First-principles data

| Compound | Space group | Case | Method | Remark | Result | lab value |
|---|---|---|---|---|---|---|
| Mg2CdZnO4 | P3m1 | +2% biaxial strain in the (11-20) plane | DFT-PBEsol | - | strain normal to the (11-20) plane -2.066 % | - |
| monoclinic TaW₃S₂Se₆ | Pm | -1.5% uniaxial strain along [001] | GFN1-xTB (tight binding) | - | density of states within about 0.4 eV of the Fermi level 0.269 states/eV per atom; energy relative to the unstrained cell 1.150 meV/atom; uniaxial stress, positive in tension -1.471 GPa | - |
| monoclinic InGa₃AlAs₅ (indium gallium aluminum arsenide) | C2 | C2 order with 50% unlike pairs | DFT-PBEsol | - | formation energy -0.30 eV per atom | - |
| cubic Ni₄Al₃Sn intermetallic | Im-3m | - | PET-OMat-S (machine-learned potential) | without LO-TO splitting | highest zone-center phonon frequency 307 cm⁻¹ | - |
| rhombohedral indium(III) antimonide | R-3m | at 2 GPa | DFT-PBEsol | - | theoretical band gap 0.00 eV | InSb (sphalerite, F-43m) at ambient pressure: band gap = 0.18 eV (at Γ) |
| orthorhombic CaPbZr₂O₆ (calcium lead zirconium oxide) | Pmm2 | - | DFT-PBE | - | formation energy -2.81 eV per atom | - |
| rhombohedral ordered HgS₀.₈Se₀.₂ | R3m | - | Stillinger-Weber (force field) | - | shear modulus (Hill average) 22.96 GPa; Young's modulus (Hill average) 61.60 GPa; elastic constant C11 98.53 GPa; elastic constant C12 49.86 GPa; elastic constant C13 46.09 GPa; elastic constant C33 101.7 GPa | - |
| Ni4SiGe3 | Pm | - | DFT-PBEsol | - | volume 12.8 Å³ per atom | - |
| monoclinic Ga₅AlP₃As₃ | Cm | +2% uniaxial strain along [100], other dimensions held | HSE06@PBE | - | theoretical smallest direct gap 1.762 eV | - |
| trigonal In₄Te₂SeS | P3m1 | -0.75% biaxial strain in the (0001) plane | vdW-DF-C09 | doubtful: the gap is so narrow that the bands may be inverted | mean electron effective mass 0.05 electron masses | - |
| InAlB2N4 | P3m1 | - | DFT (LDA) | - | theoretical band gap 0.15 eV | - |
| rhombohedral Li₇VO₆ (lithium vanadium oxide) | R3 | - | PET-OMat-S (machine-learned potential) | - | shear modulus (Hill average) 56.85 GPa; Young's modulus (Hill average) 141.9 GPa; elastic constant C11 164.5 GPa; elastic constant C12 60.47 GPa; elastic constant C13 58.27 GPa; elastic constant C33 162.8 GPa | - |
| beta-HgS | F-43m | - | DFT-PBEsol | - | bulk modulus 60 GPa | HgS (α (cinnabar), P3121): bulk modulus = 19.4 GPa (298 K) |
| L11 PtCu | - | +2% biaxial strain in the (0001) plane, other dimensions held | DFT (LDA) | - | theoretical band gap 0.00 eV | - |
| rhombohedral In₂Ga₂AlP₅ (indium gallium aluminum phosphide) | R3m | - | SCAN | - | mean electron effective mass 0.12 electron masses | - |
| rock-salt scandium mononitride | - | -0.75% biaxial strain in the (001) plane | SCAN | - | energy relative to the unstrained cell 2.923 meV/atom; mean in-plane stress, positive in tension -4.556 GPa | - |
| tetragonal AlZr₂NbO₈ (aluminum zirconium niobium oxide) | I-4 | -1% uniaxial strain along [001] | GLLB-SC | - | theoretical band gap 5.36 eV | - |
| W7Mo | P-4m2 | -2% uniaxial strain along [110] | GFN1-xTB (tight binding) | - | energy relative to the unstrained cell 3.279 meV/atom; uniaxial stress, positive in tension -2.756 GPa | - |
| cubic GaAlO₃ (gallium aluminum oxide) | Pm-3m | - | revTPSS | - | theoretical band gap 0.00 eV | GaAlO3 (alloy, R-3c): band gap = 6.45 eV (film, XPS energy-loss onset) |
| orthorhombic Fe₂Co₃Pt₃ intermetallic | Fmmm | - | DFT (LDA) | doubtful: it includes the strain energy of another functional's geometry | formation energy -0.07 eV per atom | - |
| thortveitite-type indium disilicate | - | +3% biaxial strain in the (100) plane | DFT (LDA) | - | longest distance from In to its first shell of neighbours 2.213 Å; strain normal to the (100) plane -2.861 % | - |
| YBO3 | Pm-3m | - | LDA (VWN) | - | mean electron effective mass 0.54 electron masses | - |
| zinc-blende Sn₀.₅Ge₀.₅ | - | at 4.5 GPa | DFT-PBE | - | volume 27.7 Å³ per atom | - |
| Nb4CN2 | I4/mmm | +0.75% biaxial strain in the (001) plane | DFT-PBE | - | density of states within about 0.2 eV of the Fermi level 0.475 states/eV per atom; energy relative to the unstrained cell 2.456 meV/atom; mean in-plane stress, positive in tension 4.428 GPa | - |